Computed values

1. AsN2F5 [Immm, No. 71]: TASK electron effective mass m* 1.63 m₀
2. MnS2 [R-3m], +1.2% biaxial strain in the (0001) plane: r2SCAN calculated VBM–CBM gap 0.52 eV; vs experimental value: unstrained MnS2 (Pa-3): band gap 2.0 eV (approximate value quoted from Zhou et al.)
3. ordered Hf0.5Zr0.5SSe [C2/m, No. 12], using the HfVS2Se2 cell parameters: r2SCAN+rVV10 D(E) averaged from about 0.2 eV below to about 0.2 eV above E_F 0.041 states/eV per atom
4. ordered Zn0.5Hg0.5Se0.5Te0.5 [P3m1, No. 156], +3% (001) biaxial strain, out-of-plane dimension fixed: PBEsol strain energy per atom 16.16 meV per atom, average of the two in-plane principal stresses (tension taken as positive) 2.858 GPa
5. Cs2PdH4 [P42/mnm], +3.6% uniaxial strain along [001]: optPBE-vdW cell volume per atom 25.0 Å^3/atom
6. CoNi2Cu [P4/mmm, No. 123]: PBEsol C12 88.71 GPa, C13 174.4 GPa, C33 292.5 GPa, C44 139.6 GPa, maximum site-projected spin moment 1.711 μB, polycrystalline Poisson's ratio ν (Hill average) 0.296
7. W2IrRu [P4/mmm]: PBEsol cell volume per atom 14.7 Å^3/atom
8. CaPb2Te3 [Immm, No. 71]: r2SCAN direction-averaged hole mass m_h (harmonic mean) 0.183 m₀